Task: estimate the GGA-PBEsol result for Ga4TeSeS2 (Amm2).
Answer: V/N 22.2 Å^3/atom

Task: estimate the DFT-LDA result for monoclinic ordered In₀.₅Ga₀.₅Sb (No. 6).
Answer: V/N 31.1 Å^3/atom

Task: estimate the DFT-LDA result for tetragonal ordered FeNi₂Ge₀.₅Si₀.₅ (No. 123).
Answer: V/N 10.6 Å^3/atom

Q: What does bond-order (force field) give for trigonal Cd₃Se₂Te (No. 156) (uniaxial [0001] strain of +0.75%)?
A: The V/N is 29.6 Å^3/atom.

Task: estimate the GGA-PBEsol result for monoclinic ordered Zr₀.₂₅Ti₀.₇₅O₂ (No. 8) (ε_biax = +1.5% in the (010) plane).
Answer: V/N 12.3 Å^3/atom

Experiment gives unstrained ScN (Fm-3m) a volume of 10.94 Å³/atom (diffraction).
Task: estimate the DFT-LDA result for rock-salt ScN (Fm-3m) (+3% biaxial strain in the (001) plane).
Answer: V/N 11.4 Å^3/atom

Q: What does r²SCAN give for orthorhombic ordered Ba₀.₅Sr₀.₅Zr₀.₅Ti₀.₅O₃ (No. 25) (ε_biax = +3% in the (001) plane)?
A: The V/N is 14.2 Å^3/atom.

In experiments on Sr5As3H (P63/mcm), the volume is 27.93 Å³/atom (diffraction).
Q: What does GGA-PBEsol give for Sr5As3H (P63/mcm)?
A: The V/N is 26.6 Å^3/atom.

Q: What does GGA-PBE give for orthorhombic ordered Sr₀.₅Ca₀.₅HfO₃ (No. 38)?
A: The V/N is 13.2 Å^3/atom.

Q: What does PET-OMAD-S (machine-learned potential) give for cubic K2SnBr6 (Fm-3m)?
A: The V/N is 32.4 Å^3/atom.

In the lab, NbAs (I41md) shows a volume of 17.39 Å³/atom (diffraction).
Task: estimate the r²SCAN result for tetragonal NbAs (No. 109).
Answer: V/N 17.6 Å^3/atom

Task: estimate the PET-OMat-S (machine-learned potential) result for YGa3O6 (R3).
Answer: V/N 11.1 Å^3/atom

Task: estimate the PET-OMat-S (machine-learned potential) result for orthorhombic Hf₂ZrNbO₈ (No. 25) (ε_biax = -2% in the (001) plane).
Answer: V/N 10.9 Å^3/atom

Q: What does PET-OMat-S (machine-learned potential) give for orthorhombic Ti₂ZrNbGe₂Si₆ (No. 21) (ε_biax = +1.6% in the (010) plane)?
A: The V/N is 15.9 Å^3/atom.

Q: What does PBE+U give for orthorhombic Sr₆Mn₃SnO₁₄ (No. 38)?
A: The V/N is 13.2 Å^3/atom.

Task: estimate the MEAM (force field) result for tetragonal Mn₃Co₃Ni₄ (No. 99).
Answer: V/N 11.4 Å^3/atom